First-principles data

At the r2SCAN level, Hf3ZrC3N (P63mc, No. 186) shows an energy of formation of -1.28 eV per atom. According to HSE06, NaSnP (R3m) has a computed band gap of 1.17 eV. Measurements on NaSnP (P63mc) find a band gap of 0.95 eV (powder, diffuse reflectance).